First-principles data

* zinc-blende InSb (F-43m): DFT-HSE06 computed energy gap 0.31 eV; vs observed: band gap 0.18 eV (sphalerite, at Γ)
* BaCa₂GaO₄F (I4/mcm), (001)-plane biaxial strain: -1%: DFT-HSE06 mean atomic volume 13.5 Å³ per atom
* Ni₂CuIn₄ (R3̄m): DFT-r2SCAN c33 107.8 GPa, c44 32.79 GPa, isotropic Poisson ratio (VRH) 0.373, aggregate compressional wave velocity VP 3.840 km s⁻¹, transverse elastic wave velocity in the polycrystal 1.726 km s⁻¹, Debye temperature from elastic constants 218.2 K
* C₆Cl₄O₂ (P2₁/c), under 3 GPa: DFT (LDA) hole conductivity effective mass (directional harmonic mean) 1.607 mₑ
* Co₂RhNi₂Al₅ (Amm2), (010)-plane biaxial strain: -0.5%: DFT-r2SCAN lattice parameter a 2.832 Å, unit-cell parameter b 4.097 Å, c-axis lattice parameter 20.35 Å, D_calc 6.654 g/cm3, nearest-neighbor distance averaged over all atoms 2.453 Å, shortest bond length from Rh to its first coordination sphere 2.490 Å
* C40 CrSi2 (P6222), -1% uniaxial strain along [11-20]: DFT-HSE06 computed energy gap 1.41 eV; vs observed: unstrained CrSi2 (hexagonal C40, P6222): band gap 0.4 eV (quoted from earlier experiments)
* spinel ZnGa₂O₄ (Fd3̄m), ε = +1.6% along [001], all other strain components zero: vdW-DF3-opt1 conduction-band effective mass 0.22 mₑ
* Hf₂Nb₃CrN₆ (P3m1): DFT (LDA) DOS near EF (about ±0.4 eV) 0.426 states/eV per atom, spin polarization near the Fermi level -2.74 %, largest on-site spin moment 1.859 μB
* C₁₁H₁₂FIN₄O₃ (P1), under 2 GPa: r2SCAN+D3(BJ) lattice parameter a 5.257 Å, unit-cell parameter b 6.605 Å, c-axis lattice parameter 8.885 Å, D_calc 2.306 g/cm3, nearest-neighbor distance averaged over all atoms 1.176 Å, shortest bond length from C to its first coordination sphere 1.074 Å; vs observed: C11H12FIN4O3 (P1): a = 5.26, b = 7.157, c = 9.013 Å (single crystal, 293 K, single-crystal X-ray diffraction, on the paper's own axes)
* ZnAl2C (R-3m): MACE-MPA-0 (machine-learned potential) (remark: doubtful: the cell is unstable against strain in DFT) c11 150.5 GPa, c12 28.88 GPa, c13 2.89 GPa, c33 223.9 GPa, c44 -25.26 GPa
* 21H-SiC, (0001)-plane biaxial strain: -1%: DFT-PBEsol conduction-band effective mass 0.49 mₑ; vs observed: unstrained SiC (alpha, wurtzite, P63mc): electron mass 0.6 m_e (300 K)
* Cl (Cmce), under 6 GPa: RS-DDH computed energy gap 4.43 eV
* C₈H₁₂Se₄ (P1̄): r2SCAN0 computed lowest direct band-gap energy E_dir 2.977 eV
* SrTlO₆I (P312): DFT-PBEsol c44 34.41 GPa, isotropic Poisson ratio (VRH) 0.318, aggregate compressional wave velocity VP 4.521 km s⁻¹, transverse elastic wave velocity in the polycrystal 2.335 km s⁻¹, Debye temperature from elastic constants 313.7 K
* Ba2SiS4 (Ama2), on the lattice of Sr2SiS4: DFT-PBEsol hole conductivity effective mass (directional harmonic mean) 0.680 mₑ
* Mo₁₀CuAgAl₄ (I4̄2m): SevenNet-0 (machine-learned potential) lowest zone-centre optic mode frequency (negative when imaginary) 74.62 cm^-1
* LuAgS₂ (I4₁md): DFT-HSE06 computed lowest direct band-gap energy E_dir 3.167 eV, hole conductivity effective mass (directional harmonic mean) 0.512 mₑ
* Pd₃NiGe₄ (Pm): MACE-MPA-0 (machine-learned potential) modulus of rigidity (Hill average) 41.12 GPa, VRH-averaged elastic modulus E 110.2 GPa, isotropic Poisson ratio (VRH) 0.340, aggregate compressional wave velocity VP 4.395 km s⁻¹, transverse elastic wave velocity in the polycrystal 2.164 km s⁻¹, Debye temperature from elastic constants 288.3 K
* Hf₂Nb₂WC₅ (R3m), ordered R3m structure with 10% unlike-atom pairs: OFR2 (remark: doubtful: it includes the strain energy of another functional's geometry) formation energy per atom -0.71 eV per atom
* UNiP₂ (P4/nmm), (001)-plane biaxial strain: +0.5%: DFT-PBEsol DOS near EF (about ±0.2 eV) 1.270 states/eV per atom, spin polarization near the Fermi level 64.13 %, largest on-site spin moment 1.040 μB, strain energy per atom 0.469 meV per atom, mean in-plane stress σ∥ (positive = tensile) 1.031 GPa
* CePt (Cmcm), +1.2% axial strain in the [100] direction: PET-OMat-S (machine-learned potential) strain energy per atom 0.581 meV per atom, uniaxial stress (+ tensile, − compressive) 0.647 GPa
* LuInO₃ (Cmc2₁): rev-vdW-DF2 mean atomic volume 13.5 Å³ per atom
* W2MoGe2Si4 (Fmm2), +4.5% shear strain between [001] and [100]: DFT-PBEsol nearest-neighbor distance averaged over all atoms 2.602 Å, shortest bond length from Si to its first coordination sphere 2.582 Å, longest Si bond length in the first coordination shell 2.689 Å
* BaIr (Cmcm): DFT-PBEsol mean atomic volume 30.1 Å³ per atom
* PbZn2O3 (Immm), on the lattice of BaZn2O3: DFT (LDA) bulk modulus B 124 GPa
* Cs₂KVBr₆ (Fm3̄m), antiferromagnetic order between adjacent (001) planes: mTASK net magnetic moment μ 0.00 Bohr magnetons per atom
* AgScInAl (Pmmm): PET-OMAD-S (machine-learned potential) bulk modulus B 83 GPa
* Hf₂ZrVO₈ (P4̄2m): mBEEF formation energy per atom -3.44 eV per atom
* HfMnGa (I4mm): DFT-PBEsol lowest zone-centre optic mode frequency (negative when imaginary) 166.2 cm^-1
* RuNi2Cu3 (Pm), -1% biaxial strain in the (010) plane: DFT-r2SCAN longest Ni bond length in the first coordination shell 2.555 Å, strain perpendicular to the (010) plane 0.761 %
* Pu₂InGe (P4/mmm): DFT-HSE06 (remark: not the ground state; doubtful: it relaxed to a cell whose proportions differ from the given one's by over 8%) mean atomic volume 25.0 Å³ per atom
* Co2PtCu2 (R-3m): r2SCAN-L net magnetic moment μ 0.73 Bohr magnetons per atom